Simulation summary

A (110) surface slab of potassium nickel oxide K2NiO2 (~11 Å thick, outermost Ni replaced by Co) was studied in DFT (PBEsol) (remark: doubtful: differences from other cells or methods may come from unequal k-meshes, smearings or other settings), where its largest spin moment on one atom equals 2.149 μB.
A silicon-for-gallium substitution (Si_Ga) (site 4 of 9) in intermetallic Ir2Ga9 in Pc, no. 7 (substitution level 1/36) was studied in DFT (PBEsol), where its substitution energy equals 0.17 eV.
Within MACE-MPA-0 (machine-learned potential), Ta substituting for Ti in Ti in Fm-3m (1 in 27) is found to have a substitution energy of 0.21 eV.
Within SevenNet-l3i5 (machine-learned potential), the neutral antimony vacancy (V_Sb) in cesium titanium antimonide Cs2TiSb2 in Ibam, no. 72 (30-atom supercell, referenced to the pure elements) is found to have a defect formation energy of 1.62 eV.
intermetallic Sc5Ru4In (110) in P4/mmm, no. 123 (t_film = 6.8 Å) was studied in DFT (r2SCAN), where its surface energy equals 1.91 J/m2.
intermetallic PdNiIn2 (110) in Fm-3m, no. 225 (t_film = 9.0 Å) was studied in DFT (LDA) (remark: doubtful: it includes the strain energy of another functional's geometry), where its surface energy equals 1.12 J/m2.
Within hybrid DFT (HSE06), the neutral zinc vacancy (V_Zn) (4-fold site) in intermetallic Sr2Au4AgZn3 in P-4m2, no. 115 (30-atom supercell, referenced to the pure elements) (remark: doubtful: it includes the strain energy of another functional's geometry) is found to have a defect formation energy of 0.81 eV.
Within r²SCAN+D3(BJ), a neutral Ti-on-Sn antisite in TiSnS4 in P-3m1 (36-atom cell) is found to have a mean outward shift of the defect site's first shell of neighbours of -0.086 Å and a largest shift of a host atom of 0.138 Å.
Within DFT (r2SCAN), the (100) surface of SrNi2Si in Pmmn (4.0 Å film) is found to have a surface energy of 1.35 J/m2.
Within DFT (LDA), CdPbAsSb in Cc, no. 9 is found to have a density of states within about 0.4 eV of the Fermi level of 0.193 states/eV per atom.
Within AM05, Ti3Ru2NiGa2Al in Amm2, no. 38 is found to have an energy of formation of -0.57 eV/atom.
A (110) surface slab of ordered W0.5Mo0.5Pt2 (~8 Å thick, outermost Mo replaced by Ti) was studied in DFT (PBEsol), where its mean distance to the nearest neighbour equals 2.664 Å, its height between the outermost atoms equals 5.853 Å and its distance from a replaced site to the nearest atom of the rest of the film equals 2.695 Å.
A zinc-for-gallium substitution (Zn_Ga) in ordered In0.75Ga0.25Bi in P-43m, no. 215 (substitution level 1/4) was studied in AM05, where its density of states within about 0.4 eV of the Fermi level equals 0.447 states/eV per atom.
Within DFT (PBEsol), LaSeCl (100) in Pnma, no. 62 (t_film = 11.3 Å) is found to have an ionization energy of 5.70 eV.
Within hybrid DFT (HSE06), intermetallic AuAgIn in I4mm, no. 107 (remark: doubtful: it includes the strain energy of another functional's geometry) is found to have an energy of formation of -0.13 eV/atom.
Within DFT (PBEsol), neutral interstitial palladium (Pd_i) in intermetallic BaPt4Pd8 in C2/m, no. 12 (26-atom supercell, referenced to the pure elements) is found to have a defect formation energy of 1.60 eV.
fluorite-type RaF2 was studied in DFT (r2SCAN), where its volume equals 21.8 Å³/atom. In experiments on it, the volume is 21.52 Å³/atom (diffraction).
Within vdW-DF-C09, a lead-for-indium substitution (Pb_In) in manganese indium tantalum oxide Mn2InTaO6 in R3, no. 146 (substitution level 1/4) is found to have a net spin moment of the cell of 1 μB and a largest spin moment on one atom of 4.453 μB.
Within SCAN+rVV10, a neutral H interstitial in tetragonal Na3SbS4 in P-421c (32-atom cell, from the pure elements) (remark: doubtful: it includes the strain energy of another functional's geometry) is found to have a defect formation energy of 0.74 eV.
ordered Cs0.5Rb0.5CaH3 in Fm-3m, no. 225 was studied in DFT (r2SCAN), where its energy of formation equals -0.50 eV/atom.
Fe5Co3PtNi in P4mm was studied in PET-OMat-S (machine-learned potential), where its volume equals 12.0 Å³/atom.
Within DFT (r2SCAN), ordered AgGaTe1.5Se0.5 in Fmm2, no. 42 is found to have a calculated band gap of 0.00 eV.
A silicon-for-antimony substitution (Si_Sb) in BiSbTe in Pnma, no. 62 (substitution level 1/8) was studied in hybrid DFT (HSE06), where its calculated gap between filled and empty levels equals 0.000 eV.
Within DFT (PBEsol), intermetallic RuCoAl (001) in Cmcm, no. 63 (t_film = 10.6 Å) is found to have a mean distance to the nearest neighbour of 2.424 Å, a distance between the film's outermost nuclei of 8.963 Å and a shortest distance between two atoms of 2.325 Å.